Computed values

compound & space group & case & method & calculated bandgap energy [eV] & expt. \\
\hline
Ti4SiAl3 & Cmmm & - & r²SCAN & 0.0 & - \\
MoSSe & P-6m2 & -2% biaxial strain parallel to (0001) & DFT-LDA & 0.8 & MoSSe (Janus 1H monolayer, P3m1): optical gap 1.75 eV (monolayer, 77 K, photoluminescence) \\
LiNb2AgO6 & R32 & under uniaxial strain of +1% in the [0001] direction & HSE06@PBE & 3.3 & - \\
La2O3 (lanthanum(III) oxide) & P-3m1 & with the lattice vectors of Y2O3 & HSE06@PBE & 5.2 & unstrained La2O3 (hexagonal, P-3m1): band gap 5.8 eV \\
brannerite-type cadmium metavanadate & - & - & HSEsol & 3.5 & - \\
PdCoSi & Amm2 & - & revPBE & 0.0 & - \\
CuSiC & F-43m & - & TPSS & 0.0 & - \\
RbCdF3 (rubidium cadmium trifluoride) & Pm-3m & with the lattice vectors of RbZnF3 & HSE & 5.4 & - \\
Fe2PtPd & Pmm2 & moments aligned ferromagnetically & r²SCAN & 0.0 & - \\
SiO2 (silicon dioxide) & C2/c & -2.25% biaxial strain parallel to (001) & HSE & 7.4 & unstrained SiO2 (phase not stated): band gap 9.0 eV (300 K) \\
NaBa2LaTi4O12 & P4/mmm & - & PBE0 & 3.9 & - \\
In2GaSe2S & - & atomically thin sheet, uniaxial ε = +0.75% along the shortest lattice translation & HSE06@PBE & 2.4 & - \\
Al12As9SbP2 & Pm & -1.2% biaxial strain parallel to (010) & GGA-PBEsol & 1.1 & - \\
GeSi11C2 & R3m & -2.4% biaxial strain parallel to (0001) & GGA-PBE & 0.0 & - \\
Li2NbBiO6 & R-3 & +1.6% biaxial strain in the (0001) plane & GGA-PBEsol & 1.4 & - \\
ZrSn3S8 & R-3m & under uniaxial strain of -0.8% in the [0001] direction & r²SCAN+D3(BJ)-ATM & 1.0 & - \\